Calculated properties

Ti2SnO6 [C2], ε_biax = +1% in the (001) plane
functional: GGA-PBEsol
theoretical VBM–CBM gap: 3.62 eV

Sr2TiMnO6 [Fm-3m]
functional: TPSS
remark: not the ground state
theoretical VBM–CBM gap: 1.16 eV

LaMnZn2 [P4/mmm], -1% strain applied along the [100] axis
functional: GGA-PBEsol
theoretical VBM–CBM gap: 0.00 eV

V6CuNi [Pm-3]
functional: optB88-vdW
theoretical VBM–CBM gap: 0.00 eV

beta-NaS [P63/mmc]
functional: GW (G₀W₀@PBEsol)
theoretical VBM–CBM gap: 2.85 eV

3C-GaP
functional: HSEsol
theoretical VBM–CBM gap: 2.20 eV
measured: band gap = 2.25 eV (zincblende, indirect)

BaPbTi2O6 [P4/mmm]
functional: HSEsol
theoretical VBM–CBM gap: 3.04 eV

Sr2SnTiO6 [Pmm2]
functional: HSE
theoretical VBM–CBM gap: 3.67 eV

GeSiO4 [P21], +1% strain applied along the [100] axis
functional: GGA-PBEsol
theoretical VBM–CBM gap: 4.40 eV

In3AlO6 [R3], -2.4% uniaxial strain along [0001], other dimensions held
functional: HSE06@PBE
theoretical VBM–CBM gap: 3.24 eV

Cd2HgZnS4 [Cm]
functional: r²SCAN+rVV10
theoretical VBM–CBM gap: 0.84 eV

Y3GaN4 [P3m1], 4 GPa
functional: HSE06@PBE
theoretical VBM–CBM gap: 1.74 eV

MgGeN2 [P3m1], ε_biax = +1.6% in the (0001) plane
functional: GW (G₀W₀@PBE)
theoretical VBM–CBM gap: 0.75 eV
measured: MgGeN2 (Pna21): band gap = 4.28 eV (film, optical transmittance)

CaCdF4 [P4/mmm], ε_biax = -0.8% in the (100) plane
functional: GW (G₀W₀@PBEsol)
theoretical VBM–CBM gap: 7.00 eV

LiInTe2 [R3m]
functional: GGA-PBE
remark: doubtful: the gap is so narrow that the bands may be crossed or inverted
theoretical VBM–CBM gap: 0.10 eV
measured: LiInTe2 (tetragonal, I-42d): band gap = 1.5 eV (direct)

GaAlO3 [Cm]
functional: GGA-PBEsol
theoretical VBM–CBM gap: 2.90 eV
measured: GaAlO3 (alloy, R-3c): band gap = 6.45 eV (film, XPS energy-loss onset)

TiMoSe4 [Pmma]
functional: r²SCAN+rVV10
theoretical VBM–CBM gap: 0.00 eV

GeSi5 [Pmma], [010] axis strained by -2.4%, remaining dimensions unchanged
functional: HSE06@PBE
remark: doubtful: the k-points may have missed a band edge, or a crossing of bands
theoretical VBM–CBM gap: 0.94 eV

Pt2SSe3 [P-3m1], P-3m1-type order, 25% pairs of dissimilar atoms
functional: LDA
theoretical VBM–CBM gap: 0.00 eV

CdHgPBr [Pmm2], at 4 GPa
functional: r²SCAN
theoretical VBM–CBM gap: 1.45 eV

TiGe3O6 [P4/mmm]
functional: rSCAN
theoretical VBM–CBM gap: 2.31 eV

SiGe [R-3m], +1% strain applied along the [11-20] axis
functional: GGA-PBE
theoretical VBM–CBM gap: 0.33 eV
measured: Si0.5Ge0.5 (alloy, amorphous): optical gap = 1.43 eV (film, hydrogenated a-Si,Ge:H, about 50 at.% Ge, magnetron sputtered, Tauc plot)

Hf3Zr3AlGe [R-3], in the unit cell of Hf3Zr3AlSn
functional: LDA
theoretical VBM–CBM gap: 0.00 eV

Mg4ZrN4 [P-43m], ε_biax = +1.5% in the (001) plane
functional: rVV10
theoretical VBM–CBM gap: 2.29 eV